{"compound": "AgZn2Al", "space_group": "R-3m", "method": "GGA-PBEsol", "G [GPa]": 38, "E [GPa]": 101}
{"compound": "ScSbSe3", "space_group": "R3m", "method": "r²SCAN+rVV10", "G [GPa]": 23, "E [GPa]": 58}
{"compound": "CuNbO₃", "space_group": "No. 12", "method": "r²SCAN+U", "G [GPa]": 25, "E [GPa]": 65}
{"compound": "AcTaO₄", "space_group": "No. 14", "method": "r²SCAN", "G [GPa]": 37, "E [GPa]": 99}
{"compound": "AgMg₂InSe₄", "space_group": "No. 8", "method": "r²SCAN+rVV10", "G [GPa]": 14, "E [GPa]": 38}
{"compound": "Ti₂InN", "space_group": "No. 194", "method": "r²SCAN", "G [GPa]": 95, "E [GPa]": 235}
{"compound": "MoBO₃", "space_group": "No. 182", "method": "r²SCAN+U", "G [GPa]": 86, "E [GPa]": 225}
{"compound": "C49 TiSi2", "space_group": "Cmcm", "method": "r²SCAN+rVV10", "G [GPa]": 118, "E [GPa]": 275, "observed": "TiSi2 (C49, Cmcm): Young's modulus 142 GPa (film, wafer curvature); TiSi2 (Fddd): shear modulus 116.9 GPa (single crystal, Hill average of Nakamura's measured elastic constants)"}
{"compound": "Ba4PdAs2", "space_group": "Cc", "method": "r²SCAN+rVV10", "G [GPa]": 18, "E [GPa]": 45}
{"compound": "CdIn₂HfN₄", "space_group": "No. 121", "method": "r²SCAN", "G [GPa]": 48, "E [GPa]": 130}
{"compound": "ZnBe₃Se₄", "space_group": "No. 186", "method": "r²SCAN", "G [GPa]": 47, "E [GPa]": 116}
{"compound": "LiGeTaO₅", "space_group": "No. 14", "method": "r²SCAN+rVV10", "G [GPa]": 50, "E [GPa]": 129}